When C₆H₄BrNO [P2₁, monoclinic] is calculated with rVV10, the cell volume per atom is 11.7 Å³/atom. In experiments on it, the volume is 11.84 Å³/atom (100 K, diffraction).
We ran PET-OMAD-S (machine-learned potential) on tin germanide (SnGe) [Amm2, orthorhombic] and found that its cell volume per atom is 22.7 Å³/atom.
We ran HISS on beryllium zinc sulfide (Be₂Zn₅S₇) [R3m, rhombohedral] and found that its cell volume per atom is 18.1 Å³/atom.
When intermetallic Ta₅Au₃ [P4/mmm, tetragonal] is calculated with MACE-MPA-0 (machine-learned potential), the cell volume per atom is 17.9 Å³/atom.
When Pb₂H₃Br [P-3m1, trigonal] is calculated with DFT-LDA, the cell volume per atom is 16.4 Å³/atom.
We ran rVV10 on Mo₂Re₂S₃Te₅ [P3m1, trigonal] and found that its cell volume per atom is 23.2 Å³/atom.
We ran rVV10 on carbon diselenide (CSe₂) [Pbcn, orthorhombic] (at 6 GPa) and found that its cell volume per atom is 21.4 Å³/atom.
We ran GGA-PBEsol on intermetallic BaZnGa₂Cd [I-4m2, tetragonal] and found that its cell volume per atom is 22.8 Å³/atom.
We ran SG4 on MgHg₃SeTe₃ [R3m, rhombohedral] and found that its cell volume per atom is 32.4 Å³/atom.
When CoPd5Si3 [I-4m2] is calculated with r²SCAN, the cell volume per atom is 14.7 Å³/atom.
When intermetallic Co₂PdPtNi₅ [P-1, triclinic] (P-1 order with 100% unlike pairs) is calculated with GGA-PBEsol (remark: doubtful: it relaxed to a cell whose proportions differ from the given one's by over 8%), the cell volume per atom is 11.5 Å³/atom.
When bismuthinite (bismuth sulfide) [Pnma, orthorhombic] (at 4 GPa) is calculated with PET-MAD-S 1.6+D3(BJ) (machine-learned potential), the cell volume per atom is 22.8 Å³/atom. When Bi2S3 (Pnma) at ambient pressure is measured, the volume is 24.91 Å³/atom (diffraction).
We ran GGA-PBEsol on lead bismuth niobium oxide (Pb₂BiNbO₆) [C2/m, monoclinic] and found that its cell volume per atom is 14.8 Å³/atom.
We ran r²SCAN on intermetallic AgAu₄PdSn₂ [Pmm2, orthorhombic] and found that its cell volume per atom is 18.6 Å³/atom.
We ran HSE on intermetallic SrIrNi [Imma, orthorhombic] (+1.6% uniaxial strain along [100]) and found that its cell volume per atom is 17.8 Å³/atom.
We ran HSE on zirconium cobalt nickel antimonide (Zr₂CoNiSb₂) [P-4m2, tetragonal] and found that its cell volume per atom is 18.5 Å³/atom.
We ran GGA-PBEsol on intermetallic TiV₃Mn₄ [C2/m, monoclinic] and found that its cell volume per atom is 11.7 Å³/atom.
We ran MACE-MPA-0 (machine-learned potential) on bismuth telluride (Bi₈Te₃) [R-3m, rhombohedral] and found that its cell volume per atom is 36.7 Å³/atom.
When molybdenum indium gallium oxide (Mo₂InGaO₈) [Imm2, orthorhombic] is calculated with MACE-MPA-0 (machine-learned potential), the cell volume per atom is 11.9 Å³/atom.
When Ag₂PtI₃Br [Amm2, orthorhombic] is calculated with SCAN, the cell volume per atom is 30.5 Å³/atom.
When Sc3Pd4Zn2 [C2/m] is calculated with HISS+SOC, the cell volume per atom is 17.0 Å³/atom.
We ran MACE-MPA-0 (machine-learned potential) on platinum copper antimonide (Pt₆CuSb) [P4/mmm, tetragonal] (P4/mmm order with 67% unlike pairs) and found that its cell volume per atom is 15.8 Å³/atom.
We ran HISS on intermetallic Ru₆PtNi₂ [P-3m1, trigonal] (at 1.5 GPa) and found that its cell volume per atom is 12.8 Å³/atom.
We ran HSE on zirconium titanium silicide (ZrTiSi) [P-62m, hexagonal] and found that its cell volume per atom is 17.4 Å³/atom.